{"formula": "Ti2CuAl3", "sg": "P63/mmc", "xc": "PET-OMat-S (machine-learned potential)", "elastic stiffness c44 [GPa]": 79.49, "Poisson's ratio (Voigt–Reuss–Hill average)": 0.202, "longitudinal sound velocity vl (polycrystalline) [km s⁻¹]": 7.347, "aggregate shear-wave velocity VS [km s⁻¹]": 4.492, "Debye temperature derived from elastic moduli [K]": 594.1}
{"formula": "Y4Cu4O4Se3S", "sg": "I4mm", "xc": "HSE06", "enthalpy of formation [eV per atom]": -2.2}
{"formula": "Pt2PdGe", "sg": "Fmmm", "case": "Ag substituting for Pt (13-fold site), 1 in 16", "xc": "r²SCAN+rVV10", "remark": "doubtful: it includes the strain energy of another functional's geometry", "substitution energy [eV]": 0.6}
{"formula": "wolframite-type indium vanadate", "sg": "P2/c, #13", "xc": "DD-r²SCANH", "calculated widest band gap in the vicinity of the Fermi level [eV]": 3.144, "calculated E_LUMO − E_HOMO [eV]": 3.144}
{"formula": "TlHfSe2Cl", "sg": "P2_1/m, #11", "case": "(0 0 1) facet, 8.5 Å film", "xc": "HSE06", "calculated energy band gap [eV]": 2.0}
{"formula": "9R-barium ruthenate", "sg": "R-3m, #166", "case": "substitutional hafnium on the ruthenium site (site 1 of 2), 1 in 6", "xc": "r2SCAN", "average DOS within approximately ±0.4 eV of the Fermi level [states/eV per atom]": 0.556}
{"formula": "Cu3Nb2O8", "sg": "P-1", "case": "N substituting for O (site 4 of 4), 1 in 16", "xc": "r2SCAN", "remark": "not the ground state", "total magnetization of the cell [μB]": 5, "highest spin moment of any atom [μB]": 0.679}
{"formula": "Mg3ScNi4", "sg": "P4/mmm, #123", "case": "(1 1 0) facet, 4.4 Å film", "xc": "HSE06", "calculated energy band gap [eV]": 0.0}
{"formula": "Co2Ni3Pd3", "sg": "P2/m, #10", "xc": "LDA", "magnetic moment [μB/atom]": 0.8}
{"formula": "TiFe2Co5", "sg": "I4/mmm, #139", "xc": "EAM (force field)", "compression modulus [GPa]": 183}
{"formula": "TlHfS2F", "sg": "P2_1/m, #11", "xc": "HSE12", "calculated energy band gap [eV]": 2.5}
{"formula": "Ni3AgCu4", "sg": "Pmm2, #25", "xc": "SevenNet-l3i5 (machine-learned potential)", "compression modulus [GPa]": 141}
{"formula": "Mg2PbSe2Te", "sg": "Cmc21", "xc": "PBEsol", "Debye temperature derived from elastic moduli [K]": 135.9}
{"formula": "Co4PdNi", "sg": "Amm2", "case": "(010) surface, 3.8 Å film", "xc": "PBEsol", "average nearest-neighbor distance ⟨dNN⟩ [angstrom]": 2.347, "z_max − z_min of the slab's atomic positions [angstrom]": 2.808, "shortest interatomic distance [angstrom]": 2.247}
{"formula": "Hf2ZrVN4", "sg": "R3m, #160", "case": "(11-20) facet, 7.9 Å film", "xc": "vdW-DF-cx", "vacuum work function [eV]": 3.0}
{"formula": "Mg4VO5", "sg": "I4/m, #87", "case": "(0 0 1) facet, 8.5 Å film", "xc": "HSE06", "remark": "not the ground state", "calculated energy band gap [eV]": 1.6}
{"formula": "SrCa2Al", "sg": "P4mm", "case": "(110) surface, 10.9 Å film", "xc": "PBEsol", "γ_surf [J/m²]": 0.6}
{"formula": "ordered GaAs0.125Sb0.875", "sg": "Amm2, #38", "case": "neutral arsenic on the antimony site (site 1 of 4), 32-atom cell, from the pure elements", "xc": "r²SCAN+rVV10", "E_f [eV]": -0.3}
{"formula": "LiH3NI", "sg": "P2_1, #4", "case": "substitutional sodium on the lithium site, 1 in 12", "xc": "r²SCANh", "calculated widest band gap in the vicinity of the Fermi level [eV]": 5.264, "calculated E_LUMO − E_HOMO [eV]": 5.264}
{"formula": "Hf8Co4CuRh3", "sg": "I4/mmm, #139", "xc": "PBEsol", "volume per atom [A^3/atom]": 16}
{"formula": "Ru2Co2NiAl5", "sg": "Amm2", "xc": "MACE-MPA-0 (machine-learned potential)", "compression modulus [GPa]": 189}
{"formula": "ScNi5", "sg": "Cmmm, #65", "xc": "TASK", "average DOS within approximately ±0.4 eV of the Fermi level [states/eV per atom]": 0.914, "spin polarisation in the vicinity of the Fermi level [%]": -46.01, "highest spin moment of any atom [μB]": 0.444}
{"formula": "MgZn2Te3", "sg": "I-4m2, #119", "xc": "HSE06", "calculated widest band gap in the vicinity of the Fermi level [eV]": 2.428, "calculated E_LUMO − E_HOMO [eV]": 2.428}
{"formula": "MgYZn", "sg": "P-62m, #189", "case": "(10-10) facet, 6.4 Å film", "xc": "PBEsol", "vacuum work function [eV]": 3.1}
{"formula": "La4AgZn3", "sg": "P4/mmm", "case": "Zr substituting for La (next to 4 Ag, 6 La and 4 Zn), 1 in 16", "xc": "LDA", "average DOS within approximately ±0.4 eV of the Fermi level [states/eV per atom]": 0.943}
{"formula": "IrAsTe", "sg": "P2_1/c, #14", "case": "(0 0 1) facet, 12.4 Å film", "xc": "HISS+SOC", "calculated energy band gap [eV]": 0.9}
{"formula": "Hf4Cr2CN5", "sg": "P-3m1, #164", "case": "neutral hafnium vacancy (next to 3 C and 3 N), 48-atom cell, from the pure elements", "xc": "OFR2", "remark": "doubtful: it includes the strain energy of another functional's geometry", "E_f [eV]": 4.5}
{"formula": "PdNiAu2Sn6", "sg": "P21/c", "case": "(010) surface, 9.6 Å film", "xc": "PBEsol", "calculated energy band gap [eV]": 0.0}
{"formula": "Ru2Ni3Pt5Pd2", "sg": "Imm2", "xc": "HSE06", "remark": "doubtful: the cells may be in different spin or electronic states, so their differences needn't come from the stated change", "volume per atom [A^3/atom]": 14}
{"formula": "CoTi2S4", "sg": "C2/m", "expt.": "b = 3.404 Å (neutron powder diffraction, on the paper's own axes)", "xc": "r2SCAN", "unit-cell edge length a [angstrom]": 12.48, "b-axis length [angstrom]": 3.365, "c lattice constant [angstrom]": 5.834, "density ρ [g cm⁻³]": 4.317, "average nearest-neighbor distance ⟨dNN⟩ [angstrom]": 2.338, "β (conventional cell) [deg]": 117.3}
{"formula": "ScRuNiSi2", "sg": "I-4m2, #119", "case": "(1 0 0) facet, 7.7 Å film", "xc": "PBEsol", "vacuum work function [eV]": 4.5}
{"formula": "Mg6YTi", "sg": "P4/mmm, #123", "xc": "r2SCAN", "average DOS within approximately ±0.4 eV of the Fermi level [states/eV per atom]": 0.623, "spin polarisation in the vicinity of the Fermi level [%]": -2.15, "highest spin moment of any atom [μB]": 1.724}